{"compound": "Ba4ZrSnO8", "space_group": "C2/m", "method": "DFT (LDA)", "mean electron effective mass [electron masses]": 0.49}
{"compound": "tetragonal Ba2 Hf1 O6 Zr1", "space_group": "P4/mmm", "system": "+1.5% uniaxial strain along [001]", "method": "HSE06@PBE", "calculated band gap [eV]": 5.13}
{"compound": "Cs3NbO8", "space_group": "I-42m", "method": "vdW-DF-cx", "volume [Å³ per atom]": 18.5}
{"compound": "trigonal Ag1 F2 H1 Li2", "space_group": "P-3m1", "system": "-1.5% biaxial strain in the (0001) plane", "method": "WC", "energy relative to the unstrained cell [meV/atom]": 1.752, "mean in-plane stress, positive in tension [GPa]": -1.917}
{"compound": "thallium(I) iodide (TlI)", "system": "2D form", "method": "DFT-r2SCAN", "ionization potential [eV]": 5.29}
{"compound": "AlB2-type titanium diboride", "method": "PW91", "density of states within about 0.2 eV of the Fermi level [states/eV per atom]": 0.128}
{"compound": "cubic Au1 Ni3", "space_group": "Pm-3m", "method": "EAM (force field)", "remark": "without LO-TO splitting", "highest zone-center phonon frequency [cm⁻¹]": 249}
{"compound": "Ga5AlN6", "space_group": "P3m1", "system": "-1.5% biaxial strain in the (0001) plane, other dimensions held", "method": "HSE06@PBE", "calculated smallest direct gap [eV]": 3.636}
{"compound": "cubic magnesium germanide", "method": "r²SCAN+rVV10", "mean electron effective mass [electron masses]": 0.24, "experiment": "electron mass = 0.18 m_e (CaF2 type, lowest conduction subband at X)"}
{"compound": "hexagonal Hf3 P2 S3", "space_group": "P-62m", "system": "+0.5% biaxial strain in the (0001) plane", "method": "DFT-PBE", "density of states within about 0.2 eV of the Fermi level [states/eV per atom]": 0.143, "energy relative to the unstrained cell [meV/atom]": 0.782, "mean in-plane stress, positive in tension [GPa]": 1.589}
{"compound": "TiTa2AlC2", "space_group": "P3m1", "system": "+3.38% shear strain between [11-20] and [0001]", "method": "PET-MAD-S 1.6 (machine-learned potential)", "energy relative to the unstrained cell [meV/atom]": 6.716, "shear stress [GPa]": 4.865}
{"compound": "monoclinic strontium dialuminate (SrAl4O7)", "space_group": "C2/c", "system": "-2.4% uniaxial strain along [100]", "method": "HSE06@PBE", "calculated smallest direct gap [eV]": 5.607, "experiment": "SrAl4O7 (C2/c): optical gap = 5.11 eV (powder, doped with 15% Dy3+, combustion synthesis, UV absorption)"}
{"compound": "Ta4WZrC6", "space_group": "P3m1", "method": "DFT-PBE", "formation energy [eV per atom]": -0.58}
{"compound": "monoclinic Cr1 In1 Na2 O4", "space_group": "C2/m", "method": "MACE-MPA-0 (machine-learned potential)", "remark": "without LO-TO splitting", "highest zone-center phonon frequency [cm⁻¹]": 504}
{"compound": "trigonal Nb1 O6 Ti2", "space_group": "P-3m1", "method": "PBE+U", "remark": "doubtful: the average over energy may be far from the value at the Fermi level itself, and can even change the other way", "density of states within about 0.2 eV of the Fermi level [states/eV per atom]": 0.539}
{"compound": "bismuth trichloride (BiCl3)", "system": "2D form, -0.8% uniaxial strain in its plane, at right angles to a shortest lattice vector", "method": "DFT (LDA)", "mean electron effective mass [electron masses]": 0.67}
{"compound": "cubic Ba2 O6 Ti1 Zr1", "space_group": "Fm-3m", "system": "-1% uniaxial strain along [111]", "method": "DFT-PBE", "remark": "doubtful: the result may have an error that comes from the set-up or the analysis", "mean electron effective mass [electron masses]": 0.63}
{"compound": "monoclinic lutetium tantalate (LuTaO4)", "space_group": "P21", "method": "DFT-PBE", "density [g/cm³]": 9.731, "mean distance to the nearest neighbour [Å]": 2.043, "lattice constant a [Å]": 5.164, "lattice constant b [Å]": 5.196, "lattice constant c [Å]": 5.401, "β of the conventional cell [°]": 98.58, "experiment": "LuTaO4 (phase not stated): density = 9.75 g/cm³"}
{"compound": "cubic Li2 Mg1 Pb1", "space_group": "Fm-3m", "method": "DFT-PBEsol", "lattice constant a [Å]": 6.739, "density [g/cm³]": 5.327, "mean distance to the nearest neighbour [Å]": 2.918, "experiment": "a = 6.822 Å (diffraction)"}
{"compound": "rhombohedral Hf3 N8 Si3", "space_group": "R3", "method": "DFT-PBE", "volume [Å³ per atom]": 11.9}
{"compound": "beta-silicon nitride", "method": "DFT-r2SCAN", "volume [Å³ per atom]": 10.4, "experiment": "volume = 10.42 Å³/atom (diffraction)"}
{"compound": "tetragonal Ge1 Si1 Ti2", "space_group": "P4/mmm", "system": "at 8 GPa", "method": "revTPSS", "volume [Å³ per atom]": 14.0}
{"compound": "orthorhombic As1 P1 Sn1 Zn1", "space_group": "Pmm2", "system": "+0.5% uniaxial strain along [010]", "method": "PET-OMat-S (machine-learned potential)", "lowest optical phonon at the zone centre (negative if imaginary) [cm⁻¹]": 67.91}
{"compound": "BaSr2Sn3O9", "space_group": "P4/mmm", "system": "+1.6% uniaxial strain along [110]", "method": "HSE06@PBE", "calculated smallest direct gap [eV]": 3.393}